Calculated properties

1. Rb2AuGaCl6 (Fm-3m): HSE03 calculated smallest direct gap 0.209 eV
2. Ga5ScN6 (P3m1): r²SCAN0 calculated smallest direct gap 4.024 eV
3. SnSiO4 (Cmmm): HSE06 calculated smallest direct gap 3.999 eV
4. layered hexagonal AlN (P63/mmc), +1.5% biaxial strain in the (10-10) plane, other dimensions held: PBE calculated smallest direct gap 3.005 eV [observed: AlN (F-43m): smallest direct gap 5.93 eV (film, spectroscopic ellipsometry)]
5. zincblende cadmium(II) telluride, +1.5% shear strain between [110] and [001]: HSE06@PBE calculated smallest direct gap 1.417 eV [observed: unstrained CdTe (zincblende, F-43m): band gap 1.56 eV (300 K)]
6. SrAlGeH (P3m1): PBE calculated smallest direct gap 1.274 eV
7. marcasite-type ruthenium diarsenide, -0.75% uniaxial strain along [010]: PBE calculated smallest direct gap 0.817 eV
8. GeSi2O6 (C222): PBE calculated smallest direct gap 4.772 eV
9. Li2TaNbO6 (R3), +4.5% uniaxial strain along [1-100]: HSE06@PBE calculated smallest direct gap 5.307 eV
10. SnSe2 (stannic selenide), isolated sheet, +2.4% biaxial strain in its plane: PBE calculated smallest direct gap 1.098 eV
11. CoF2 (cobaltous fluoride) (P42/mnm): r²SCANh calculated smallest direct gap 3.722 eV, largest spin moment on one atom 2.774 μB [observed: ordered moment 2.57 μB (for Co, at a low temperature)]
12. TiGe3O8 (Immm), on the lattice of TiSi3O8: HSE06 calculated smallest direct gap 3.989 eV
13. Ba2TiPbO6 (Fm-3m): GLLB-SC calculated smallest direct gap 3.299 eV
14. Cd3Mg4S4Se3 (R3m): PBEsol calculated smallest direct gap 1.202 eV
15. SnSiC2 (P3m1), +2.4% biaxial strain in the (0001) plane: HSE06 calculated smallest direct gap 2.509 eV
16. Ba2YNbO6 (barium yttrium niobate) (Fm-3m), -2% biaxial strain in the (111) plane: HSE06@PBE calculated smallest direct gap 4.839 eV [observed: unstrained Ba2YNbO6 (Fm-3m): band gap 3.8 eV (powder, diffuse reflectance)]